Crystal  Symmetry  Case  Functional  Result  expt.
Sr₄Hf₃O₁₀  #139  -  an optimally tuned hybrid with spin-orbit coupling  calculated band gap E_g 6.14 eV  -
LuFe4B  P6/mmm  -  r2SCAN  magnetization μ_0M (r2SCAN) 1.28 T; magnetocrystalline anisotropy field from self-consistent r2SCAN calculations -2.4 T; upper bound on the magnetic energy product calculated self-consistently with r²SCAN 0 kJ/m³; hardness parameter κ from self-consistent r2SCAN calculations 0.00  -
SbSiSe₃  #148  -  diffusion Monte Carlo on cohesion (with LDA's fixed nodes, against r2SCAN+rVV10)  DMC correction to the cohesive energy -0.22 eV atom⁻¹  -
half-Heusler ZrPtSn  -  -  r2SCAN  energy of the ZrBeSi-type phase relative to this phase 331 meV per atom  -
C₁₆H₁₀N₂  #14  -  HSE06  calculated minimum direct band gap 2.80 eV  -
Ag₂AlBSe₄  #82  -  the RPA on the bulk modulus (on r2SCAN's orbitals)  B_RPA 68 GPa  -
LiAlSi  F-43m  -  r2SCAN  atomic volume 17.3 Å3/atom  volume 17.38 Å³/atom (diffraction)
Zn3O(SO4)2  P21/m  -  r2SCAN  magnetization M 0.00 Bohr magnetons per atom  -
rubidium aluminum sulfate (RbAl(SO₄)₂)  #147  -  r2SCAN  bulk modulus B 34 GPa  -
TaVGa  #63  -  r2SCAN  formation enthalpy -0.28 eV atom⁻¹  -
CuSi2P3  Cc  -  r2SCAN  magnetization M 0.00 Bohr magnetons per atom  -
Ca₃GeN  #221  -  r2SCAN  calculated band gap E_g 0.00 eV  -
Rb₃Mg₂H₇  #139  -  r2SCAN  formation enthalpy -0.33 eV atom⁻¹  -
dinickel boride (Ni₂B)  #140  (211) surface, spin-paired calculation  r2SCAN  WF 5.23 eV  -
Cr5O12  Pbcn  -  r2SCAN+U  calculated band gap E_g 1.89 eV  -
Fe₂Pt  #227  -  r2SCAN  calculated band gap E_g 0.00 eV  -
barite-type calcium sulfate  -  (001) surface  r2SCAN  ionization potential 7.65 eV  -
strontium metaniobate (SrNb₂O₆)  #60  -  HSE06  atomic volume 13.4 Å3/atom  SrNb2O6 (P21/c): volume 13.18 Å³/atom (diffraction)
orthorhombic NdNiO₃  -  -  r2SCAN  formation enthalpy -2.45 eV atom⁻¹  -
Cs₂HfO₃  #63  -  r2SCAN  bulk modulus B 48 GPa  -
Co₄Ga₃Ge  #146  -  r2SCAN  magnetization M 0.40 Bohr magnetons per atom  -
FePd₄Pt₅  #65  (131) surface  r2SCAN  surface energy σ 1.82 J m⁻²  -
Zr₂Ni₃  #43  -  r2SCAN  modulus of elasticity in shear 38 GPa; Young's modulus 107 GPa  -
ErMnAl  #74  -  r2SCAN  formation enthalpy -0.40 eV atom⁻¹  -